We ran GGA-PBEsol on AlNO4 (space group P3121) (remark: without LO-TO splitting) and found that its top zone-centre optical mode is 1046 1/cm. When cubic IrNiSi (space group #216) is calculated with GGA-PBE, the crystal density is 10.84 g/cm³, the nearest-neighbor distance averaged over all atoms is 2.403 angstrom, the lattice parameter a is 5.550 angstrom and the ⟨d⟩ from the Ir site to its 4 NNs is 2.403 angstrom. We ran PBE+D3(BJ) on trigonal ordered W₀.₅Mo₀.₅Se₂ (space group #164) and found that its formation enthalpy is -0.6 eV per atom. When a sheet of BiSbTe3 is calculated with GGA-PBE, the computed direct band gap is 1.005 eV. When orthorhombic GeF₂ (space group #62) is calculated with LDA (remark: doubtful: it includes the strain energy of another functional's geometry), the energy relative to the P212121 phase is 21.65 meV atom⁻¹. When In2ScGaO6 (space group P-6m2) is calculated with r²SCAN, the elastic modulus C33 is 277.1 GPa, the elastic modulus C44 is 82.25 GPa, the isotropic Poisson ratio (VRH) is 0.327, the longitudinal sound velocity vl (polycrystalline) is 6.800 km/s, the transverse elastic wave velocity in the polycrystal is 3.452 km/s and the Debye temperature from elastic constants is 500.9 K. We ran GFN1-xTB (tight binding) on InB7P8 (space group Pmm2) and found that its V/N is 17 Å³/atom. When In3GaAs2Sb2 (space group R3m) is calculated with vdW-DF-cx, the formation enthalpy is -0.1 eV per atom. When rock-salt LiCl (space group Fm-3m) is calculated with GGA-PBE, the G_Hill is 20.60 GPa, the aggregate Young's modulus Y (VRH) is 50.93 GPa, the elastic modulus C11 is 52.68 GPa, the elastic modulus C12 is 21.88 GPa, the elastic modulus C44 is 25.04 GPa and the isotropic Poisson ratio (VRH) is 0.236. As measured, it has a shear modulus of 19.23 GPa (rock salt, 295 K, Hill average of measured single-crystal constants, ultrasonic pulse), a Young's modulus of 47.97 GPa (NaCl structure, polycrystal, 298 K, Voigt-Reuss-Hill average of single-crystal constants, from single-crystal elastic constants), a C11 of 49.43 GPa (NaCl structure, single crystal, 298 K, adiabatic, ultrasonic), a C12 of 23.1 GPa (single crystal, 300 K), a C44 of 24.95 GPa (single crystal, 300 K) and a Poisson's ratio of 0.248 (rock salt, 295 K, Hill average of single-crystal constants, ultrasonic pulse). We ran r²SCAN on rock-salt MgS (space group Fm-3m) and found that its computed direct band gap is 4.667 eV. When W5S6Se4 (space group Cm) (-2.4% biaxial strain in the (001) plane, other dimensions held) is calculated with GFN1-xTB (tight binding), the reciprocal of the direction-averaged inverse hole effective mass is 0.601 m0, the strain energy per atom is 11.18 meV atom⁻¹ and the avg. in-plane stress (+ = tension) is -4.607 GPa. When monoclinic ZrPt₂NiSi₄ (space group #6) (-2.4% [001] uniaxial strain) is calculated with GGA-PBE, the density of states N(E) averaged over approximately EF ± 0.2 eV is 0.538 states/eV per atom, the strain energy per atom is 2.130 meV atom⁻¹ and the applied uniaxial stress (σ > 0 for tension) is -1.900 GPa. We ran r²SCAN on monoclinic AgInPBr (space group #10) (under 1.5 GPa pressure) and found that its density of states N(E) averaged over approximately EF ± 0.4 eV is 0.229 states/eV per atom. We ran rev-vdW-DF2 on hexagonal B₂NP (space group #187) and found that its lattice parameter a is 2.920 angstrom, its cell parameter along the c axis is 6.649 angstrom, its crystal density is 2.253 g/cm³ and its nearest-neighbor distance averaged over all atoms is 1.686 angstrom. We ran LDA on Y2GaAl3N6 (space group P3m1) (remark: without LO-TO splitting) and found that its top zone-centre optical mode is 722 1/cm. We ran GGA-PBEsol on trigonal In₂AlP₃ (space group #156) (remark: doubtful) and found that its mean high-frequency relative permittivity is 10.06 and its direction-averaged n(0) is 3.172. When monoclinic ordered Hf₀.₂₅Zr₀.₇₅O₂ (space group #3) is calculated with GGA-PBE (remark: without LO-TO splitting), the top zone-centre optical mode is 748 1/cm. We ran GGA-PBE on V4CoP (space group P4/mcc) and found that its magnetization M is 0.0 Bohr magnetons per atom. When orthorhombic HfPtSi (space group #62) (biaxially strained by +1.5% in the (001) plane) is calculated with GGA-PBEsol, the maximum distance from Pt to its first-shell neighbors is 3.084 angstrom and the out-of-plane strain ε⊥ for the (001) orientation is -1.019 %. When hexagonal HfMnIr₂B₂ (space group #189) is calculated with GGA-PBE, the largest local magnetic moment (spin contribution) is 2.070 Bohr magnetons. When 4H-SiC (space group P63mc) is calculated with WC, the computed direct band gap is 3.274 eV. As measured, SiC (cubic, F-43m) has a smallest direct gap of 6.0 eV (300 K). We ran GFN1-xTB (tight binding) on monoclinic CoPtNi₂Si₄ (space group #11) (biaxially strained by +0.8% in the (001) plane) (remark: doubtful: it relaxed to a cell whose proportions differ from the given one's by over 8%) and found that its strain energy per atom is 0.912 meV atom⁻¹ and its avg. in-plane stress (+ = tension) is 1.292 GPa. When a 2D sheet of InSe is calculated with PBE+D3(BJ), the electron band mass is 0.18 m0. When tetragonal Rb₃Ca₂Cl₇ (space group #139) is calculated with GGA-PBEsol, the V/N is 31 Å³/atom.